Computed values

Measurements on unstrained Si3N4 (amorphous) find an electronic permittivity of 3.8. Measurements on unstrained Si3N4 (hexagonal) find a refractive index of 2.04 (at 589.3 nm). According to DFT (PBE), willemite-II Si3N4 (space group I-43d) (+2.25% shear strain between [001] and [110]) has a lowest Γ-point phonon frequency excluding acoustic modes (imaginary reported as negative) of 275.5 1/cm, a mean high-frequency relative permittivity of 4.697 and a polarization-averaged long-wavelength refractive index of 2.167. Experimentally, unstrained WSe2 (P63/mmc) has a volume of 20.26 Å³/atom (diffraction). According to CHGNet 0.3.0+D3(BJ) (machine-learned potential), 2H-WSe₂ (+1% uniaxial strain along [11-20]) has a mean atomic volume of 20.1 Å³ per atom. When unstrained InAs (sphalerite, F-43m) is measured, the density is 5.66 g/cm³. At the DFT (PBE) level, InAs (+3% biaxial strain in the (110) plane) shows a ρ_calc of 5.141 g cm⁻³, a mean nearest-neighbour distance of 2.694 Å, a distance from indium to the closest atom in its first coordination shell of 2.694 Å, a largest In–ligand distance in the first coordination shell of 2.730 Å and a strain perpendicular to the (110) plane of -1.784 %. At the PBE+D3 level, MgGeN₂ (space group P3m1) shows a lowest Γ-point phonon frequency excluding acoustic modes (imaginary reported as negative) of 153.0 1/cm. At the DFT (PBEsol) level, CdSbAlS₄ (space group I4̄) shows a mean atomic volume of 24.6 Å³ per atom. According to DFT (PBE), PtAuRuAl (space group Pmmm) (at 9 GPa) has a density of states N(E) averaged over approximately EF ± 0.2 eV of 0.820 states/eV per atom and a Fermi velocity averaged over the Fermi surface of 3.866 10⁵ m/s. At the DFT-LDA level, In₄Te₂SeS (space group Cm) (remark: doubtful: it includes the strain energy of another functional's geometry) shows a formation enthalpy of -0.39 eV atom⁻¹. According to DFT (PBEsol), TiSiN₂O (space group Cc) (-1% uniaxial strain along [001]) has a mean atomic volume of 14.0 Å³ per atom.